We ran PBE on ordered Sn₀.₅Si₀.₅O₂ (Cc, #9) (under uniaxial strain of -1.5% in the [100] direction) and found that its strain energy per atom is 0.406 meV per atom and its uniaxial normal stress (compression negative) is -0.392 GPa.

Measurements on unstrained MgAl2S4 (Pnma) find a band gap of 4.33 eV (single crystal, 13 K, optical absorption). We ran HSE06@PBE on MgAl2S4 (Pnma) (+0.75% biaxial strain in the (010) plane) and found that its calculated VBM–CBM gap is 4.00 eV.

We ran PBEsol on WInO₃ (Pm-3m, #221) (+1.5% [001] uniaxial strain, lateral dimensions fixed) (remark: without LO-TO splitting) and found that its ω_max(Γ) is 478 1/cm.

When ordered PbZnS₁.₇₅Se₀.₂₅ (Cm, #8) is calculated with LDA, the electron band mass is 0.43 m_0.